DFT results

Crystal, Symmetry, System, expt., Theory, Remark, Result
CaCuO₂, "P4/mmm, No. 123", -, -, DFT (r2SCAN), -, volume 11.6 A^3/atom
Bi₂O₂(SeO₃), "P1, No. 1", treated as non-magnetic, "Bi2O2(SeO3) (Aem2): formation enthalpy = -884.5 kJ/mol (polycrystal, 298.15 K, decomposition equilibrium)", r2SCAN+rVV10, -, formation enthalpy -1.22 eV/atom
Gd₄MgMnCr₂O₁₂, "P1̄, No. 2", -, -, r2SCAN+U, -, volume 11.2 A^3/atom
LaYGa₂O₆, "Fddd, No. 70", -, -, DFT (r2SCAN), -, volume 13.0 A^3/atom
Ti₂Sn, "P6₃/mmc, No. 194", -, -, DFT (r2SCAN), -, G 67 GPa; E 170 GPa
Rb₂FeAl₃, "Pmma, No. 51", -, -, DFT (r2SCAN), -, formation enthalpy -0.02 eV/atom
MnCr₂O₄, "Fd3̄m, No. 227", -, volume = 10.72 Å³/atom (diffraction), DFT (r2SCAN), -, volume 10.6 A^3/atom
ZnGa2SiS6, Fdd2, compare: mixture, -, BEEF-vdW against the same mixture relaxed again, -, E(compound) − E(competing-phase mixture) in BEEF-vdW 24 meV per atom
MgAl2Se4, P-3m1, -, -, r2SCAN+rVV10, the crystal is unstable, ΔE for loss of solid elemental Se 1.66 eV per Se atom
Zn₂Al₂O₅, "P6₃/mmc, No. 194", -, -, DFT (r2SCAN), -, calculated Eg^dir 1.58 eV
ScNbV₄In₂, "P4/mmm, No. 123", -, -, DFT (r2SCAN), -, density ρ 6.64 g/cm³; decomposition energy ΔEd (compound minus competing phases) 134 meV per atom; energy of cohesion 4.32 eV/atom; total density of states (TDOS) at EF 1.84 per eV per atom
MgCN₂, "C2/m, No. 12", -, -, r2SCAN+rVV10, -, density ρ 2.33 g/cm³; decomposition energy ΔEd (compound minus competing phases) 46 meV per atom; energy of cohesion 5.53 eV/atom